At the r²SCAN level, InAl4P2As3 [Imm2] shows an average volume per atom of 22.8 Å^3/atom.
According to PET-OMAD-S (machine-learned potential), GaAl4As5 [I-4m2] has an average volume per atom of 22.9 Å^3/atom.
At the GGA-PBEsol level, RbPbBi [P6_3mc] (+2% biaxial strain in the (11-20) plane) shows an average volume per atom of 42.4 Å^3/atom.
At the r²SCAN level, Pb3GeO [Pm-3m] shows an average volume per atom of 24.7 Å^3/atom.
According to optB88-vdW, chalcopyrite AuInTe2 has an average volume per atom of 35.0 Å^3/atom.
According to PET-OMat-S (machine-learned potential), SiC [P-4m2] (+1% biaxial strain in the (001) plane) has an average volume per atom of 10.9 Å^3/atom. Experimentally, unstrained SiC (R3m) has a volume of 10.35 Å³/atom (diffraction).
According to GGA-PBEsol, TiCuAgF8 [P3m1] (at 4 GPa) (remark: doubtful) has an average volume per atom of 12.3 Å^3/atom.
According to GGA-PBEsol, As4GeS8 [F-43m] (at 1.5 GPa) has an average volume per atom of 21.3 Å^3/atom.